{"formula": "Ir2FeMn", "sg": "P4/mmm, tetragonal", "xc": "r2SCAN", "largest atomic magnetic moment [μB]": 3.59, "Js [T]": 0.00, "absolute DOS spin polarization at EF [%]": 0.0, "energy of the lowest non-ferromagnetic order relative to the ferromagnetic state [meV per magnetic atom]": -67}
{"formula": "lithium borocarbide (LiBC)", "sg": "F-43m, cubic", "xc": "PBE", "ρ [g/cm3]": 2.61, "E_hull (compound itself excluded from the hull) [meV/atom]": 595, "cohesive energy [eV per atom]": 5.03}
{"formula": "UCaO3", "sg": "Pnma, orthorhombic", "xc": "r²SCAN+rVV10", "mean atomic volume [Å^3/atom]": 14.8}
{"formula": "NbCrSr2O6", "sg": "I4/m, tetragonal", "xc": "r2SCAN", "net magnetization [μ_B/atom]": 0.00}
{"formula": "VScH4", "sg": "P4/mmm, tetragonal", "case": "double counting: fixed, kelvin: 600", "xc": "PBEsol+DMFT at 600 K with a fixed double counting, paramagnetic", "DMFT gap in the paramagnetic phase [eV]": 0.0, "DFT+DMFT mass enhancement factor": 1.9, "γ_DMFT per f.u. [mJ/(mol K²)]": 14.5, "maximum persistent local magnetic moment along one axis in the paramagnetic state (DMFT) [μB]": 0.9, "max. local √⟨m_z²⟩ (DMFT) [μB]": 2.03}
{"formula": "LiCeBi2", "sg": "P4/nmm", "xc": "HSE06", "theoretical band gap Eg [eV]": 0.00}
{"formula": "SrTl2O2F4", "sg": "Ccce, orthorhombic", "xc": "PBE", "net magnetization [μ_B/atom]": 0.00}
{"formula": "Mn12Ge4N3", "sg": "P4/m, tetragonal", "xc": "r2SCAN", "net magnetization [μ_B/atom]": 0.00}
{"formula": "stannous sulfate (SnSO4)", "sg": "C222_1, orthorhombic", "xc": "PBE", "mean atomic volume [Å^3/atom]": 16.5, "lab value": "SnSO4 (Pnma): volume = 13.87 Å³/atom (diffraction)"}
{"formula": "KBH4", "sg": "P63mc", "xc": "PBE", "E_form [eV per atom]": -0.39, "lab value": "KBH4 (cubic, Fm-3m): formation enthalpy = -227 kJ/mol"}
{"formula": "BiCaK", "sg": "P4/nmm, tetragonal", "xc": "G₀W₀@r²SCAN, before the exciton", "theoretical QP gap Eg (G₀W₀, no e–h interaction) [eV]": 1.92}
{"formula": "β-CoCsO2", "case": "transition: Néel", "xc": "r²SCAN+rVV10 fit to orders", "θCW (fit to energies of magnetic configurations) [K]": -273, "magnon band width W_mag (fit to spin configurations) [meV]": 219, "spin-wave velocity (total-energy mapping) [km s⁻¹]": 50.0}
{"formula": "strontium metasilicate (SrSiO3)", "sg": "Pna2_1, orthorhombic", "xc": "r2SCAN", "net magnetization [μ_B/atom]": 0.00}
{"formula": "Be4YNaN4", "sg": "I4/mcm, tetragonal", "xc": "r²SCAN+rVV10", "net magnetization [μ_B/atom]": 0.00}
{"formula": "Pb2Cl3F", "sg": "Fdd2, orthorhombic", "xc": "HSE06", "theoretical band gap Eg [eV]": 4.42}
{"formula": "AuCuTi", "sg": "Imm2, orthorhombic", "xc": "r2SCAN", "E_form [eV per atom]": -0.32}
{"formula": "calcium carbide-III", "xc": "r2SCAN", "E_form [eV per atom]": -0.14, "lab value": "CaC2 (C11, I4/mmm): formation enthalpy = -59.8 kJ/mol, or -0.207 eV/atom (298 K)"}
{"formula": "Cs2NiO3", "sg": "C2/c", "xc": "r²SCAN+U", "E_form [eV per atom]": -1.12}
{"formula": "PdNiF6", "sg": "R-3, rhombohedral", "xc": "PBE", "E_form [eV per atom]": -1.47}
{"formula": "PbC6Cl2", "sg": "R-3m, rhombohedral", "xc": "r²SCAN+rVV10", "modulus of rigidity [GPa]": 42, "elastic modulus (E) [GPa]": 104}
{"formula": "(110)-oriented Tc2W5Ti surface", "sg": "Pn-3m, cubic", "xc": "r2SCAN", "surface energy γ [J/m²]": 3.27}
{"formula": "NiCs2Se6", "sg": "C2/m, monoclinic", "xc": "HSE06", "theoretical band gap Eg [eV]": 1.27}
{"formula": "Li5Mn3F12", "sg": "P-1", "xc": "r²SCAN+U", "mean atomic volume [Å^3/atom]": 10.4}
{"formula": "Rh4Fe3Sb5", "sg": "P-43m, cubic", "xc": "r2SCAN", "E_form [eV per atom]": -0.21}